PBEsol predicts that a sheet of TiSnSe4 (+3.2% biaxial strain in its plane) (remark: doubtful) has a DOS near E_F (about ±0.2 eV) of 0.236 states/eV per atom.
MACE-MPA-0 (machine-learned potential) predicts that Sr₂TiSnO₆ (space group I4/m, no. 87) (uniaxial strain ∥ [100]: +1.6%) has an E_strain of 2.139 meV per atom and a uniaxial tensile stress (negative in compression) of 3.296 GPa.
PBE gives Li₆SiWO₈ (space group P-42m, no. 111) an E_form of -2.01 eV per atom.
r2SCAN+rVV10 gives orthorhombic PdSe2 (space group Pbca) a cell volume per atom of 19.9 Å3/atom. In experiments on it, the volume is 21.20 Å³/atom (diffraction).
PBE predicts that Zn₄SSeTe₂ (space group P3m1, no. 156) has a lowest zone-center optical phonon frequency (negative if imaginary) of 31.58 cm^-1.
HSE06@PBE predicts that InGa₃N₄ (space group Amm2, no. 38) ((010) plane strained biaxially by -0.5%) has a calculated E_gap of 1.76 eV. Measurements on In0.25Ga0.75N (alloy, wurtzite, P63mc) find a band gap of 2.71 eV (film, spectroscopic ellipsometry).
PBE+D3(BJ)-ATM gives SnZrO₃ (space group R3m, no. 160) a cell volume per atom of 14.7 Å3/atom.
PBE predicts that Cu₂CdGeO₄ (space group P-3m1, no. 164) (in the Cu₂PbGeO₄ lattice) has a DOS near E_F (about ±0.2 eV) of 0.596 states/eV per atom, a spin polarization ratio near the Fermi energy of -39.08 % and a largest local spin magnetic moment μ_spin of 0.210 μ_B.
r²SCAN predicts that Ba₂SrNi₂O₅ (space group Immm, no. 71) has a largest local spin magnetic moment μ_spin of 1.510 μ_B.
PBE gives a sheet of Zr3SSe5 (on the lattice of Pt3SSe5) an ionization potential of 5.54 eV.
r²SCAN gives Ti (space group I4/mmm, no. 139) (remark: doubtful: it includes the strain energy of another functional's geometry) an E − E(P6/mmm) of 149.2 meV per atom.
PBE+D3(BJ) predicts that Ti₂N₂ClBr (space group Pmm2, no. 25) ((001) plane strained biaxially by -0.75%) has a cell length a of 3.273 Å, a unit-cell parameter b of 3.899 Å, a lattice parameter c of 8.054 Å, a crystallographic density D_x of 3.862 g/cc, an avg. NN distance r_NN of 2.164 Å and a shortest N nearest-neighbour distance of 1.989 Å.
PBEsol gives GaAs (space group R-3m) a cell volume per atom of 23.0 Å3/atom. In experiments on GaAs (F-43m), the volume is 22.59 Å³/atom (diffraction).
r²SCAN predicts that SrPbTi₂O₆ (space group Pmm2, no. 25) (+4.5% [001]/[100] shear strain) has a calculated E_g (direct) of 2.714 eV.
PET-OMAD-S (machine-learned potential) predicts that Co₃NiSi₈ (space group Pmmm, no. 47) ((001) plane strained biaxially by +1%) has a cell volume per atom of 12.7 Å3/atom.
Stillinger-Weber (force field) predicts that Hg3S2Se (space group Cm) has a cell volume per atom of 26.1 Å3/atom.